DFT results

LDA gives CaAs2O6 (P-31m, no. 162) a calculated band-gap energy of 3.89 eV.
r2SCAN gives MgZrNi2 intermetallic (Fm-3m, no. 225) (+1.5% shear, axes [001] and [110]) a calculated band-gap energy of 0.00 eV.
When KNi2Se2 (I4/mmm) is measured, the band gap is 0 eV (metallic, no gap). mBEEF gives potassium nickel selenide (KNi2Se2) (I4/mmm, no. 139) a calculated band-gap energy of 0.00 eV.
r²SCANh gives Ba4CaSe5 (R-3m) a calculated band-gap energy of 2.83 eV.
HSE06 predicts that InGaAlPAs2 (Cm, no. 8) has a calculated band-gap energy of 1.82 eV.
r2SCAN gives Mg2Be4SeS5 (P1) a calculated band-gap energy of 3.43 eV.
B3PW91 predicts that lithium platinum oxide (Li2PtO2) (Immm, no. 71) has a calculated band-gap energy of 3.74 eV.
r2SCAN predicts that Ba2PtGa intermetallic (R3m, no. 160) has a calculated band-gap energy of 0.00 eV.
PBEsol predicts that vanadium thallium fluoride (VTl2F4) (I4/mmm, no. 139) has a calculated band-gap energy of 0.00 eV.
PBEsol gives Sc2Y intermetallic (P6/mmm, no. 191) a calculated band-gap energy of 0.00 eV.
HSE06 predicts that strontium cobalt oxide (Sr3CoO6) (C2/m, no. 12) (remark: doubtful) has a calculated band-gap energy of 1.09 eV.
HSEsol predicts that AgCuCdSiTe4 (I-4, no. 82) has a calculated band-gap energy of 1.18 eV.